Calculated properties

According to PET-OMat-S (machine-learned potential), Ni4AgCuSnSb (I-4m2) has a volume per atom of 14.1 Å^3/atom.
At the GGA-PBEsol level, a neutral O interstitial (O_i) in cubic Laves phase CaRh2 (24-atom simulation cell) shows a density of states within about 0.4 eV of the Fermi energy of 0.863 states/eV per atom.
According to rVV10, a (101)-oriented slab of RbInTe2 (ca. 8 Å thick, outermost rubidium exchanged for cesium) has a VBM depth below vacuum of 4.47 eV.
According to PBE0@PBE, an ultrathin sheet of δ-gallium monoselenide (P63mc) (layer count 4) has a calculated energy gap of 2.63 eV. As measured, GaSe (P63mc) has a band gap of 2.3 eV (film, 3 layers, 77 K, scanning tunnelling spectroscopy).
According to r²SCAN, a substitutional F impurity at the O site (FO) (5-fold site) in monostrontium ruthenate (SrRuO3) (Imma) (site fraction 1/18) has a density of states within about 0.4 eV of the Fermi energy of 0.303 states/eV per atom, a degree of spin polarisation around EF of -85.18 %, a net μ_spin per cell of 11 μ_B and a largest on-site spin moment of 1.109 μ_B.
At the GGA-PBE level, CuBrI (P-4m2) (remark: doubtful) shows a density of states within about 0.4 eV of the Fermi energy of 0.948 states/eV per atom.
According to B3LYP, cubic perovskite potassium trifluoromagnesate has a calculated max. energy gap near EF of 9.842 eV and a calculated energy gap between occupied and unoccupied states of 9.842 eV.
At the GGA-PBE level, the (11-20) face of yttrium monoaluminate (YAlO3) (R-3c) (film thickness 8.0 Å) shows an electron affinity (EA) of 2.50 eV.